Simulation summary

chalcopyrite AlLiTe2 by DD-r2SCANH with spin-orbit coupling -> calculated band gap 3.35 eV
NiNdAs (P6_3/mmc) by DFT (r2SCAN) -> formation energy -1.16 eV per atom
Sn2NiAc (Cmcm) by PET-MAD, harmonic (on a structure that the potential relaxed and DFT didn't) -> lowest optical phonon at Γ (negative if imaginary) by a learned potential 10 cm⁻¹, highest phonon at Γ without the LO shift by a learned potential 203 cm⁻¹, lowest phonon among the waves that double the cell (negative if imaginary) by a learned potential 13 cm⁻¹, most imaginary phonon (negative, or 0 if there is none) by a learned potential 0 cm⁻¹, top of the phonon spectrum by a learned potential 208 cm⁻¹, mean phonon frequency by a learned potential 110 cm⁻¹
TlSbO3 (R-3) by r2SCAN with independent particles and r2SCAN's gap -> electronic permittivity by independent particles 4.21, Abbe number 12.7, spread of the onset of absorption between polarisations 0.41 eV
2H-CdI2 by r2SCAN+D4 -> lowest optical vibration at Γ 55 cm⁻¹, highest vibration at Γ, with the longitudinal shift 148 cm⁻¹, least principal static permittivity 5.04
BiBF6 (P2_1) by r2SCAN+rVV10 -> lowest optical vibration 61 cm⁻¹, highest vibration at Γ, with the longitudinal shift 1196 cm⁻¹, total width of the hyperbolic ranges 489 cm⁻¹, lowest polar vibration 61 cm⁻¹
ilmenite CdTiO3 (R-3) by r2SCAN+rVV10 -> volume 11.7 Å³ per atom; vs experimental value: volume 11.85 Å³/atom (diffraction)
wurtzite BN by r2SCAN+D4 -> formation energy -1.35 eV per atom; vs experimental value: formation enthalpy -262 kJ/mol, or -1.36 eV/atom (w-BN (wurtzitic), 298 K, derived from measured w-BN to h-BN transformation enthalpy, differential scanning calorimetry)
K2BrCl5 (P2_1/m) by r2SCAN+rVV10 -> volume 27.1 Å³ per atom
CaTl4F6 (R-3c) by DFT (r2SCAN) (remark: without LO-TO splitting) -> highest zone-center phonon 334 cm⁻¹
AcI3 (P63/m) by r2SCAN+rVV10 -> formation energy -1.84 eV per atom
Mo2BaAs2 (Cm) by r2SCAN+rVV10 -> spin polarisation of the current, negative for the minority spin 0.0 %, root-mean-square Fermi velocity 1.98 10⁵ m/s, lowest plasma frequency of any direction 0.85 eV, resistivity times mean free path 57.9 10⁻¹⁶ Ω m², resistivity times mean free path, along the best axis 33.6 10⁻¹⁶ Ω m², resistivity times mean free path, along the worst axis 115.2 10⁻¹⁶ Ω m²
ZnNi5Se (P4/mmm) by DFT (r2SCAN) -> formation energy -0.11 eV per atom
TiPN3 (Amm2) by hybrid DFT (HSE06) -> calculated least direct gap 1.74 eV
Co2CaB2 (Fddd) by DFT (r2SCAN) -> share of sunlight that a flat surface absorbs 47 %, plasmonic quality −ε1/ε2 at 633 nm 0.04, reflectance at 633 nm 55 %, contrast of the reflectance between polarisations at 633 nm 4 points, ratio of the second-greatest to the greatest of the three principal plasma energies 0.89
Al3In2K2F13 (P2/m) by the Bethe-Salpeter equation (on r2SCAN's bands) -> binding energy of the lowest singlet exciton by the Bethe-Salpeter equation 1.661 eV, height of the first bright exciton above the lowest singlet 3 meV, separation of the lowest singlet from the first that isn't dark 3 meV, total oscillator strength of the first bright exciton 3.66 per nm³, best-polarised oscillator strength of the first bright exciton 11.0 per nm³, height of the lowest singlet exciton above the lowest triplet 857.9 meV
TaInS2 (P-6m2) by r2SCAN with the coupling to phonons -> Sommerfeld coefficient γ in r2SCAN 5.04 mJ/(mol K²)
Al3V8B6 (Cmmm) by DFT (r2SCAN) -> volume 10.7 Å³ per atom
TiPbO3 (Cmcm) by hybrid DFT (HSE06) -> calculated band gap 2.93 eV
BiSnKAs2 (R3m) by r2SCAN+rVV10 -> magnetic moment 0.00 μB per atom
PbHg3Mg4 (Im-3m) by DFT (r2SCAN) -> magnetic moment 0.00 μB per atom
CaCsI3 (I4/mcm) by r2SCAN+rVV10 -> density-of-states mass of the electrons 1.90 mₑ, electron mass in the lightest direction 0.60 mₑ, electron mass in the heaviest direction 1.07 mₑ, electrons' distance to the next band at their edge 0.00 eV, density-of-states mass of the holes 5.77 mₑ, hole mass in the lightest direction 1.05 mₑ
La3ThO (Pm-3m), no spin by DFT (r2SCAN) -> volume 27.5 Å³ per atom
HgCuSCl (Pmma) by the Wannier-Mott model (on r2SCAN's masses and permittivity) -> radius of the exciton by the Wannier-Mott model 10.9 Å, binding energy of the exciton by the Wannier-Mott model 0.110 eV